DFT results

Hf3Bi2Sb (Cmcm) was studied in r²SCAN, where its mean atomic volume equals 24 Å³/atom.
orthorhombic CBr2Se4 (Pna2_1) (at 1 GPa) was studied in r²SCAN+D3(BJ), where its mean atomic volume equals 25 Å³/atom. As measured, CBr2Se4 (Pna21) at ambient pressure has a volume of 26.82 Å³/atom (diffraction).
Within r²SCAN, tetragonal BeOsSi (I4mm) is found to have a mean atomic volume of 11 Å³/atom.
Within rev-vdW-DF2, monoclinic ZrMoSe4 (P2/m) is found to have a mean atomic volume of 22 Å³/atom.
rhombohedral Rh3Ni2 (R-3m) was studied in r²SCAN, where its mean atomic volume equals 13 Å³/atom.
Zr8Zn4InGa3 (Immm) was studied in r²SCAN, where its mean atomic volume equals 19 Å³/atom.
Within r²SCAN, orthorhombic K4Au2PBi (Amm2) is found to have a mean atomic volume of 32 Å³/atom.
Within GGA-PBEsol, orthorhombic MnPd11 (Immm) (spins ferromagnetic) is found to have a mean atomic volume of 14 Å³/atom.
monoclinic In4PAsSb2 (C2) was studied in r²SCAN, where its mean atomic volume equals 31 Å³/atom.
Within r²SCAN, cubic FeIrPtGa (F-43m) is found to have a mean atomic volume of 14 Å³/atom.
Within optB88-vdW, BaPbIrGe2 (I4mm) is found to have a mean atomic volume of 25 Å³/atom.
Within r²SCAN, HfZrTi2N4 (R3m) is found to have a mean atomic volume of 11 Å³/atom.
monoclinic Ti2PdNiSi4 (Pm) was studied in r²SCAN, where its mean atomic volume equals 14 Å³/atom.
Within GGA-PBEsol, orthorhombic ScSi (scandium monosilicide) (Pnma) is found to have a mean atomic volume of 18 Å³/atom.
tetragonal Cs2NaSbO4 (I-4) (at 2 GPa) was studied in HSE, where its mean atomic volume equals 21 Å³/atom.
Within HSE06+D3(BJ), monoclinic Hf2ReS3Se3 (Cm) (-0.5% biaxial strain in the (001) plane) is found to have a mean atomic volume of 20 Å³/atom.
Os2PO5 (I41/amd) was studied in rSCAN, where its mean atomic volume equals 12 Å³/atom.
2H-barium nickelate (P6_3/mmc) (+1% biaxial strain in the (0001) plane) was studied in r²SCAN, where its mean atomic volume equals 13 Å³/atom. Experiment gives unstrained BaNiO3 (P63/mmc) a volume of 13.20 Å³/atom (diffraction).
Within HSE, orthorhombic WAs (Cmcm) (+3% biaxial strain in the (001) plane) is found to have a mean atomic volume of 16 Å³/atom.
triclinic ZnTl3AsSe4 (P1) (-0.5% biaxial strain in the (001) plane) was studied in CHGNet 0.3.0 (machine-learned potential) (remark: doubtful: it relaxed to a cell whose proportions differ from the given one's by over 8%), where its mean atomic volume equals 30 Å³/atom.
orthorhombic PtNi5Si6 (Pmm2) was studied in DFT-LDA, where its mean atomic volume equals 12 Å³/atom.
cubic Rb3VTe4 (I-43m) was studied in r²SCAN+D3(BJ)-ATM, where its mean atomic volume equals 41 Å³/atom.
stannite CFTS was studied in PET-OMat-S (machine-learned potential) (remark: not the ground state), where its mean atomic volume equals 20 Å³/atom. As measured, it has a volume of 19.91 Å³/atom (diffraction).
tetragonal MgLi2SiS4 (I-42m) was studied in DFT-LDA, where its mean atomic volume equals 19 Å³/atom.